First-principles data

1. Ir5Co7 intermetallic (P3m1, trigonal): HSE (remark: not the ground state) D(E) averaged from about 0.4 eV below to about 0.4 eV above E_F 0.446 states/eV per atom, electron spin polarization in an energy window around E_F -20.54 %, highest spin magnetic moment among all atomic sites 2.321 Bohr magnetons
2. chalcopyrite GaCuSe2, +3.6% shear strain between [110] and [001]: HSE average nearest-neighbor distance ⟨d_NN⟩ 2.422 Å, shortest Cu–neighbor distance in the first coordination shell 2.432 Å, maximum distance from Cu to its first-shell neighbors 2.443 Å
3. SnZnCu2S2Se2 (P1, triclinic): r²SCAN harmonic mean of the directional hole effective masses 0.238 m_0
4. RhCo3Ni2Ga6 (I4/mmm): GGA-PBEsol D(E) averaged from about 0.4 eV below to about 0.4 eV above E_F 0.581 states/eV per atom, electron spin polarization in an energy window around E_F -4.78 %, highest spin magnetic moment among all atomic sites 0.508 Bohr magnetons
5. titanium vanadium carbide (Ti2V2C3) (R-3m, rhombohedral): GGA-PBEsol D(E) averaged from about 0.2 eV below to about 0.2 eV above E_F 0.751 states/eV per atom
6. Mn3B4 (Immm), +1% biaxial strain in the (010) plane: SevenNet-0 (machine-learned potential) volume per atom 8.1 Å³/atom; vs expt.: unstrained Mn3B4 (Immm): volume 8.24 Å³/atom (diffraction)
7. lanthanum potassium sulfide (La5KS8) (I-4, tetragonal): SevenNet-l3i5 (machine-learned potential) ΔH_f -2.12 eV atom⁻¹
8. IrMn3Ag2 (Pm): HISS D(E) averaged from about 0.2 eV below to about 0.2 eV above E_F 0.345 states/eV per atom, electron spin polarization in an energy window around E_F -15.96 %, highest spin magnetic moment among all atomic sites 4.459 Bohr magnetons
9. Al3In2AsSb4 (Cm, monoclinic): rSCAN harmonic mean of the directional hole effective masses 0.154 m_0
10. Ga3PAs2 (Immm, orthorhombic), on the lattice of In3PAs2: r2SCAN+D4 D(E) averaged from about 0.2 eV below to about 0.2 eV above E_F 0.601 states/eV per atom
11. WReO6, sheet: LDA+U (remark: doubtful) WF 7.10 eV
12. MgV4Co5 (P4/mmm): r²SCAN reflectance at 589 nm 56.21 %
13. Na2CsSbSe4 (I-42m, tetragonal), +1.6% uniaxial strain along [100]: GGA-PBEsol electron band mass 0.72 m_0
14. Cu2GeSSe2 (Cmc2_1, orthorhombic): r2SCAN0 theoretical lowest direct band-gap energy E_dir 1.981 eV
15. zinc sulfide (ZnS) (P3m1, trigonal): BEEF-vdW (remark: doubtful: it includes the strain energy of another functional's geometry) ΔH_f -0.87 eV atom⁻¹; vs expt.: ZnS (F-43m): formation enthalpy -206.1 kJ/mol
16. calcium boride (CaB6) (Pm-3m, cubic): revPBE0 volume per atom 10.2 Å³/atom; vs expt.: volume 10.17 Å³/atom (diffraction)